WC predicts that Au$_4$Ga$_3$P$_3$ (space group P3m1) has a theoretical bandgap of 0.00 eV.
r2SCAN predicts that Ba$_2$CN$_2$H$_2$ (space group P$\bar{3}$m1) has a C11 of 64.10 GPa, a C12 of 26.93 GPa, a C13 of 28.57 GPa, a C33 of 67.22 GPa and a C44 of -1.43 GPa.
HSE06+D3(BJ) predicts that C8H4Cl2N2 (space group C2/c) has a theoretical bandgap of 3.48 eV.
TM predicts that VWO4 (space group Pmn21) has an electronic density of states near the Fermi level (within about 0.4 eV) of 0.419 states/eV per atom, a spin polarisation in the vicinity of the Fermi level of 38.21 % and a largest local magnetic moment (spin contribution) of 1.420 μB.
MACE-MPA-0 (machine-learned potential) predicts that Sn$_2$InTe$_4$ (space group P2/m) has a bulk modulus B$_0$ of 23 GPa.
r2SCAN predicts that chi-WCo$_3$ (+1.6% biaxial strain in the (10-10) plane) has an electronic density of states near the Fermi level (within about 0.2 eV) of 0.536 states/eV per atom, a spin polarisation in the vicinity of the Fermi level of 11.49 % and a largest local magnetic moment (spin contribution) of 0.907 μB.
MACE-MPA-0 (machine-learned potential) gives YbIrIn5 (space group P4/mmm) a volume of 23.8 Å³/atom. In the lab, it shows a volume of 22.57 Å³/atom (diffraction).
HSE06 gives HfZrO4 (space group Pm) a theoretical direct band gap of 5.629 eV, a VRH shear modulus G of 92.88 GPa, a Young's modulus (Voigt–Reuss–Hill average) of 246.8 GPa, a Hill-averaged Poisson ratio of 0.329, an aggregate compressional wave velocity V$_P$ of 6.647 km/s and an isotropic aggregate V$_S$ of 3.359 km/s.
GFN1-xTB (tight binding) predicts that Pd$_7$Pb (space group Fm$\bar{3}$m) has a lowest zone-centre optic mode frequency (negative when imaginary) of 74.68 cm^-1.
r2SCAN+D3(BJ) predicts that C$_3$H$_{20}$N$_4$S$_{10}$ (space group Fmm2) has a theoretical bandgap of 1.74 eV.
PBEsol gives Sn$_3$Ti$_3$CoSeS (space group P$\bar{6}$) a formation energy of -0.35 eV/atom.
MACE-MPA-0 (machine-learned potential) gives Ru2CoNiAl4 (space group P4/mmm) a VRH shear modulus G of 107.8 GPa, a Young's modulus (Voigt–Reuss–Hill average) of 269.5 GPa, a C11 of 336.4 GPa, a C12 of 97.31 GPa, a C13 of 106.7 GPa and a C33 of 321.8 GPa.
EAM (force field) predicts that Fe$_6$Pt$_5$Ni (space group Immm) (-1% biaxial strain in the (100) plane) has an E$_{strain}$ of 1.062 meV/atom and an average of the two in-plane principal stresses (tension taken as positive) of -1.419 GPa.
PBEsol predicts that Co6VSi4 (space group P-6m2) (on the lattice of Co6ZrSi4) has a total magnetic moment per atom of 0.20 Bohr magnetons per atom.
HSE06 predicts that FeIr$_2$Al$_3$ (space group P4/mmm) (remark: doubtful: the average over energy may be far from the value at the Fermi level itself, and can even change the other way) has an electronic density of states near the Fermi level (within about 0.2 eV) of 0.153 states/eV per atom.
HSE06 predicts that FeIr$_6$Cu (space group P4/mmm) (-2.4% uniaxial strain along [110]) has a total magnetic moment per atom of 0.75 Bohr magnetons per atom.